Relaxed structures from a DFT study of interstitial P in As2Se3 (P21/c)

They can include metastable forms and reference structures, such as a clean host or a free molecule. Learned potentials proposed many of the starting structures, and made any amorphous part.

A periodic cell (As24PSe36, charge -1), relaxed in r2SCAN+rVV10 with forces of up to 0.18 eV/Å left:
61
Lattice="0 9.9959 0 0.1042 0 12.0943 12.9675 0 0.0064" pbc="T T T"
As 3.91 6.846 0.144
As 7.941 6.781 0.094
As 12.436 6.826 0.124
Se 8.671 8.799 1.17
Se 0.153 8.862 1.168
Se 4.386 8.87 1.312
Se 1.986 2.038 1.458
Se 10.607 1.973 1.478
Se 6.249 2.051 1.469
Se 2.282 5.944 1.83
Se 10.912 5.968 1.83
Se 6.546 5.913 1.926
As 1.771 8.063 2.809
As 10.323 8.108 2.787
As 5.993 8.033 2.917
As 0.552 3.066 3.164
As 4.835 3.057 3.176
As 9.249 3.065 3.175
Se 4.173 0.934 4.139
Se 8.657 0.932 4.159
Se 12.97 0.937 4.19
Se 4.582 6.987 4.614
Se 0.314 7.125 4.589
Se 9.038 7.136 4.601
Se 10.902 3.865 4.742
Se 6.409 3.733 4.884
Se 2.092 3.857 4.865
As 6.973 1.588 5.797
As 2.722 1.786 5.901
As 11.471 1.848 5.894
As 10.321 8.561 6.137
As 6.044 8.131 6.221
As 1.803 8.276 6.158
P 11.45 6.694 6.948
Se 6.475 6.064 7.31
Se 2.393 6.232 7.254
Se 9.831 5.342 7.415
Se 8.348 2.604 7.519
Se 4.184 2.938 7.511
Se 12.869 3.054 7.524
Se 4.552 9.093 7.908
Se 0.383 9.23 7.911
Se 8.781 8.858 7.973
As 8.265 6.669 8.883
As 3.976 6.994 8.947
As 12.6 7.132 8.899
As 2.737 1.975 9.237
As 11.456 2.029 9.239
As 6.976 1.758 9.331
Se 6.487 3.971 10.206
Se 2.199 4.113 10.228
Se 10.856 4.092 10.351
Se 11.101 8.019 10.601
Se 2.566 8.029 10.659
Se 6.594 8.011 10.751
Se 8.671 1.124 10.934
Se 13.003 1.216 10.912
Se 4.253 1.175 10.953
As 4.945 3.249 11.946
As 9.315 3.196 11.971
As 0.69 3.275 11.958

A periodic cell (As24PSe36, charge +1), relaxed in r2SCAN+rVV10:
61
Lattice="0 9.9959 0 0.1042 0 12.0943 12.9675 0 0.0064" pbc="T T T"
As 3.828 6.726 0.103
As 12.434 6.824 0.126
As 8.197 6.706 0.164
Se 4.585 8.756 1.128
Se 8.734 8.822 1.136
Se 0.16 8.881 1.14
Se 1.964 2.071 1.501
Se 6.326 2.057 1.51
Se 10.476 2.203 1.588
Se 2.291 5.962 1.835
Se 6.686 5.865 1.897
Se 10.938 6.028 1.887
As 1.78 8.114 2.778
As 10.355 8.18 2.81
As 6.065 7.986 2.867
As 4.82 3.039 3.188
As 8.922 3.097 3.24
As 0.631 3.161 3.213
Se 4.197 0.885 4.107
Se 8.568 0.946 4.192
Se 12.853 1.048 4.186
Se 4.58 6.994 4.544
Se 0.352 7.147 4.52
Se 8.977 7.199 4.563
Se 2.191 3.824 4.918
Se 10.827 3.971 4.904
Se 6.324 3.727 4.955
As 6.864 1.565 5.855
As 2.768 1.714 5.909
As 11.52 1.85 6.01
As 10.247 8.554 6.145
As 5.979 8.183 6.177
As 1.767 8.279 6.179
P 11.449 6.677 6.871
Se 10.009 4.994 6.966
Se 6.518 6.116 7.24
Se 2.362 6.209 7.218
Se 8.303 2.535 7.542
Se 4.195 2.87 7.559
Se 12.985 2.981 7.586
Se 0.259 9.116 7.928
Se 4.509 9.085 7.91
Se 8.731 8.992 7.967
As 8.169 6.825 8.854
As 3.924 6.966 8.905
As 12.553 6.983 8.905
As 2.766 1.907 9.303
As 11.461 2.05 9.277
As 6.95 1.758 9.398
Se 6.459 3.995 10.186
Se 2.224 4.074 10.238
Se 10.858 4.163 10.298
Se 6.85 7.851 10.624
Se 2.537 7.994 10.636
Se 11.101 7.997 10.591
Se 4.288 1.177 11.042
Se 8.702 1.218 10.985
Se 12.937 1.253 10.998
As 9.245 3.35 11.936
As 0.691 3.317 11.976
As 4.991 3.277 11.983
